Measurements on GeO2 (P3221) find a volume of 13.53 Å³/atom (diffraction). According to LDA, α-quartz GeO2 (P3221) has an atomic volume of 12.5 Å³ per atom.
At the EAM (force field) level, monoclinic Al2NiAg (P2/m) (remark: doubtful: it relaxed to a cell whose proportions differ from the given one's by over 8%) shows an atomic volume of 15.5 Å³ per atom.
According to PBE, Mg6P3Br2Cl (R32) has an atomic volume of 25.2 Å³ per atom.
According to MACE-MPA-0 (machine-learned potential), wolframite-type scandium orthoniobate (P2/c) has an atomic volume of 12.1 Å³ per atom.
According to r2SCAN, CdInGaSe4 (I-4) has an atomic volume of 27.5 Å³ per atom.
According to PBE, monoclinic Si2GeP4 (P2_1/m) has an atomic volume of 22.7 Å³ per atom.
At the SevenNet-0 (machine-learned potential) level, Fe2Pt3Ni (P2/m) shows an atomic volume of 13.7 Å³ per atom.
As measured, CdSO4 (Pmn21) has a volume of 12.12 Å³/atom (diffraction). At the r2SCAN+D3(BJ) level, α-anhydrous cadmium sulfate (Pmn2_1) shows an atomic volume of 12.0 Å³ per atom.
According to AM05, Hg2STe (R3m) has an atomic volume of 30.5 Å³ per atom.
According to PET-OMat-S (machine-learned potential), orthorhombic NiCu2 (Immm) has an atomic volume of 11.4 Å³ per atom.
According to r2SCAN, monoclinic Ti2SiGe (C2/m) has an atomic volume of 15.2 Å³ per atom.
At the PBE level, trigonal Al2AsSb (P3m1) shows an atomic volume of 26.7 Å³ per atom.
At the PET-OMAD-S (machine-learned potential) level, orthorhombic Cd2SSe (Pmn2_1) shows an atomic volume of 26.4 Å³ per atom.
According to GFN1-xTB (tight binding), orthorhombic GeSi3 (Cmcm) has an atomic volume of 22.5 Å³ per atom.
At the PBEsol level, PtPdSi2 (P21/m) shows an atomic volume of 14.7 Å³ per atom.
According to PBE, rhombohedral LuSc3Ga2Al2O12 (R3) has an atomic volume of 10.7 Å³ per atom.
At the LAK level, B3 aluminum monophosphide shows an atomic volume of 20.8 Å³ per atom.
At the r2SCAN level, orthorhombic TaTi3O8 (Pmmm) shows an atomic volume of 10.9 Å³ per atom.
According to LDA, trigonal Ta4NbVN6 (P3) has an atomic volume of 10.7 Å³ per atom.
When GaLaO3 (R-3c) is measured, the volume is 11.91 Å³/atom (diffraction). At the PBE level, rhombohedral GaLaO3 shows an atomic volume of 12.2 Å³ per atom.
At the PBE level, orthorhombic SnSiGe2O8 (Pmmm) shows an atomic volume of 10.2 Å³ per atom.
At the PBE level, NaLiSe (F-43m) shows an atomic volume of 22.8 Å³ per atom.
According to r2SCAN+D3(BJ), rhombohedral ScAsSe2Te (R3m) has an atomic volume of 24.8 Å³ per atom.
At the GFN1-xTB (tight binding) level, trigonal InGaAl4P6 (P3m1) shows an atomic volume of 22.4 Å³ per atom.